Calculated properties

With DFT (r2SCAN), we obtain for ordered KSe0.25S0.75 (P3m1) an εs of 6.
Calculations on LuOH (R-3m) with MS0 yield a formation energy from the elements of -2.4 eV/atom.
With DFT (LDA), we obtain for Mg4ZrAg (P4/mmm) a DOS near EF (about ±0.2 eV) of 0.531 states/eV per atom.
Calculations on ordered CdS0.8Se0.2 (I-4) with HLE17 yield a mh* (harmonic average over directions) of 0.464 m_0.
With MS1, we obtain for CdScSe2 (P4/mmm) a DOS near EF (about ±0.2 eV) of 0.469 states/eV per atom and a Fermi-surface average of vF of 5.749 10⁵ m/s.
Calculations on RbKLiAs (P21/m) with hybrid DFT (HSE06) yield a formation energy from the elements of -0.5 eV/atom.
Calculations on Rb2SeO2F4 (I4/m) (on the lattice of Rb2TeO2F4) with DFT (PBEsol) yield a softest optical mode frequency at q = 0 (negative if unstable) of 51.78 cm-1, a mean high-frequency relative permittivity of 2.125, an orientationally averaged refractive index in the long-wavelength limit of 1.458 and an optical anisotropy Δn (ne − no) of 0.033.
Calculations on ordered CaAuAs0.25P0.75 (Imm2) with vdW-DF3-opt2 yield a volume per atom of 21 Å3/atom.
Calculations on WAl5 (R32) ([1-100] axis strained uniaxially by +1.2%) with PET-MAD-S 1.6 (machine-learned potential) yield an E_strain of 1.124 meV/atom and a uniaxial stress (+ tensile, − compressive) of 1.927 GPa.
Calculations on La3Tl3S3Te2Se (Cm) with DD-RSH-CAM yield a calculated band-gap energy of 2.5 eV.
Calculations on W8Hg (I4/mmm) ([001] axis strained uniaxially by +2.4%) with hybrid DFT (HSE06) yield a calculated band-gap energy of 0.0 eV.
With hybrid DFT (HSE06), we obtain for Cs3TaS2Se2 (Fmm2) (+2% (001) biaxial strain, out-of-plane dimension fixed) a calculated band-gap energy of 3.4 eV.
Calculations on double perovskite Cs2NaScBr6 (Fm-3m) with hybrid DFT (HSE06) yield a volume per atom of 35 Å3/atom.
Calculations on LiMgN3O6 (R3m) with DFT (r2SCAN) yield a density of 2.288 g/cm3, an average nearest-neighbor distance ⟨dNN⟩ of 1.389 Å, a lattice parameter along the a axis of 8.022 Å, a unit-cell parameter c of 6.612 Å and a mean distance d_avg of the 12 nearest atoms from the Li site of 2.659 Å.
With DFT (PBEsol), we obtain for La4Al2O (I4/mmm) a formation energy from the elements of -0.9 eV/atom.
With PET-MAD-S 1.6 (machine-learned potential), we obtain for CdZn4Te5 (I-4m2) a formation energy from the elements of -0.6 eV/atom.
Calculations on Pb4S3O5 (P1) with rev-vdW-DF2 yield a DOS near EF (about ±0.4 eV) of 0.376 states/eV per atom.
With DFT (PBEsol), we obtain for ordered In0.2Al0.8N (Imm2) ((001) plane strained biaxially by -2%) (remark: without LO-TO splitting) an ω_max(Γ) of 791 cm-1.
With TM, we obtain for InPS4 (I-4) ([001] axis strained uniaxially by +1%) a calculated band-gap energy of 2.5 eV. Measurements on unstrained InPS4 (I-4) find a band gap of 3.44 eV.
Calculations on Nb4ZnC2P (P-6m2) with DFT (PBEsol) yield a softest optical mode frequency at q = 0 (negative if unstable) of 101.5 cm-1, an ab-plane electron-phonon resistivity at 300 K of 27.35 μΩ-cm, a phonon-induced electrical resistivity in the c direction at 300 K of 28.04 μΩ-cm, a λep of 0.261 and an electronic mean free path ℓ at 300 K of 8.664 nm.
With SevenNet-l3i5 (machine-learned potential), we obtain for NaAu3HfTe4 (P-43m) a formation energy from the elements of -0.5 eV/atom.
With PET-MAD-S 1.6 (machine-learned potential), we obtain for TiRu2Sb (P4/mmm) a VRH shear modulus G of 74.71 GPa, a modulus of elasticity (Hill average) of 195.9 GPa, an elastic stiffness constant C11 of 249.9 GPa, an elastic stiffness constant C12 of 118.9 GPa, an elastic stiffness constant C13 of 137.7 GPa and an elastic stiffness constant C33 of 273.7 GPa.
Calculations on HfMoWO8 (P3m1) with r2SCAN+D3(BJ) yield a max. Γ phonon freq. (computed cell) of 1050 cm-1.
With DFT (PBEsol), we obtain for Ag4Au2TaNbSe7S (Pm) a mean high-frequency relative permittivity of 6.599 and an orientationally averaged refractive index in the long-wavelength limit of 2.569.